When C14 Mg2Ca is calculated with MS2, the volume is 28.1 A^3/atom. Experimentally, it has a volume of 28.74 Å³/atom (293 K, diffraction).
When InSb2Se4Br (C2/m, No. 12) is calculated with PBE+D3, the volume is 27.0 A^3/atom. As measured, it has a volume of 27.35 Å³/atom (293 K, diffraction).
We ran optB88-vdW on WCa3O6 (P21/c, No. 14) and found that its volume is 12.9 A^3/atom. Experimentally, WCa3O6 (P21/c) has a volume of 12.91 Å³/atom (diffraction).
We ran BEEF-vdW on NaH3Se2O6 (P21/c, No. 14) and found that its volume is 13.5 A^3/atom.